First-principles data

We ran HSE06 hybrid DFT on CuAg₂C₃N₃SeS₂ (Cm) and found that its calculated VBM–CBM gap is 3.18 eV.

We ran HSE06 hybrid DFT on spinel nickel germanate ((001) plane strained biaxially by -1%) and found that its maximum spin magnetic moment on a single atom is 1.736 μ_B, its energy difference ΔE with respect to the unstrained lattice is 2.072 meV atom⁻¹ and its average of the two in-plane principal stresses (tension taken as positive) is -3.379 GPa. As measured, unstrained Ni2GeO4 (spinel, Fd-3m) has an ordered moment of 2.2 μB (for Ni, neutron diffraction).

When Nb₃Ti₄Mo (P4/mmm) is calculated with DFT-LDA, the calculated VBM–CBM gap is 0.00 eV.

When ScAlN₂ (P3m1) is calculated with PBE0, the calculated minimum direct energy gap is 5.187 eV.

When V₃SnN (Pm3̄m) is calculated with r2SCAN meta-GGA, the heat of formation is -0.56 eV/atom.

When L12 Fe₃Ga (Pm3̄m) ((001) plane strained biaxially by -1%) is calculated with HSE06 hybrid DFT, the volume is 13.1 Å3/atom. When unstrained Fe3Ga (Pm-3m) is measured, the volume is 12.45 Å³/atom (diffraction).

When YNiB2 (Amm2) (+2.25% uniaxial strain along [100]) is calculated with HSEsol, the calculated VBM–CBM gap is 0.00 eV.

We ran DFT (PBEsol) on Mg₂PH (R3̄m) and found that its lowest optical phonon frequency at Γ (imaginary shown as negative) is 220.9 cm⁻¹, its mean electronic dielectric constant ε∞ is 5.414, its long-wavelength refractive index n∞ averaged over polarisation directions is 2.327 and its double refraction (ne − no) is -0.366.

When BaCuSb (Cmcm) is calculated with HISS, the calculated VBM–CBM gap is 0.48 eV.

We ran r2SCAN meta-GGA on Cs₂MgI₂Cl₂ (I4/mmm) (uniaxial strain ∥ [100]: -2.25%, transverse dimensions constant) and found that its lowest optical phonon frequency at Γ (imaginary shown as negative) is 36.84 cm⁻¹, its mean electronic dielectric constant ε∞ is 3.032 and its long-wavelength refractive index n∞ averaged over polarisation directions is 1.741.

When Sr₃Ca₃GeO₈ (C2/m) ((001) plane strained biaxially by -3%) is calculated with r2SCAN+D3(BJ), the energy difference ΔE with respect to the unstrained lattice is 23.38 meV atom⁻¹ and the average of the two in-plane principal stresses (tension taken as positive) is -8.814 GPa.

We ran PET-MAD-S 1.6+D3(BJ) (machine-learned potential) on BiSAt (P2₁/m) (remark: doubtful: it relaxed to a cell whose proportions differ from the given one's by over 8%; without LO-TO splitting) and found that its highest phonon wavenumber at q = 0 (without LO–TO splitting) is 249 cm⁻¹.

When InGaAlAs3 (Cm) is calculated with DFT-LDA, the volume is 23.8 Å3/atom.

When CdZn₄Se₂Te₃ (R3m) is calculated with DFT-LDA (remark: doubtful: it includes the strain energy of another functional's geometry), the heat of formation is -0.45 eV/atom.

When Au₃Zn (Cmmm) (in the Au₃Ag lattice) is calculated with optB88-vdW, the density of electronic states g(E) within roughly 0.2 eV on either side of the Fermi level is 0.272 states/eV per atom.

When LiAgSe (P6₃/mmc) is calculated with DFT-LDA (remark: doubtful: it relaxed to a cell whose proportions differ from the given one's by over 8%), the volume is 17.8 Å3/atom.